Simulation summary

1. BiInSe3, sheet: GGA-PBEsol (remark: doubtful) CBM depth below vacuum 4.64 eV
2. ordered InSe0.5S0.5, Sb replacing Se in a sheet, 1/8 substitution: GGA-PBEsol (remark: doubtful) CBM depth below vacuum 5.57 eV
3. Al1 As1 Ga1 N1 (11-20) surface in P3m1, slab thickness = 3.5 Å: GGA-PBEsol CBM depth below vacuum 3.21 eV
4. ordered K0.6Na0.4Cl (010) surface in Immm, slab thickness = 12.1 Å: HSE06@PBE CBM depth below vacuum 1.07 eV
5. ordered In0.4Ga0.4Al0.2P (010) surface in Imm2, slab thickness = 7.9 Å: LDA CBM depth below vacuum 4.42 eV
6. zinc-blende ZnS in F-43m, (110) surface, 15.1 Å film: LDA CBM depth below vacuum 3.87 eV; vs experimental value: electron affinity 3.8 eV ((110) face, photoemission ionisation energy minus band gap)
7. C3 Ge1 Si4 (010) surface in Cm, slab thickness = 6.4 Å: GGA-PBEsol CBM depth below vacuum 4.31 eV
8. ScInAl2N4 in P3m1, (11-20) surface, 8.3 Å film: GGA-PBEsol CBM depth below vacuum 3.39 eV
9. Ga1 S1 in P63mc, 2D form, thickness of 2 layers: r²SCAN+rVV10 CBM depth below vacuum 3.84 eV
10. ordered GeS0.5Se0.5 in P21/m, 2D form, thickness of 2 layers: LDA CBM depth below vacuum 3.79 eV
11. ordered Al0.5Ga0.5N (100) surface in P-4m2, slab thickness = 14.1 Å: GGA-PBEsol CBM depth below vacuum 3.64 eV
12. cubic CdTe (110) surface, slab thickness = 9.4 Å: PBE0@PBE CBM depth below vacuum 3.39 eV; vs experimental value: CdTe (zinc blende, F-43m): electron affinity 4.28 eV (300 K)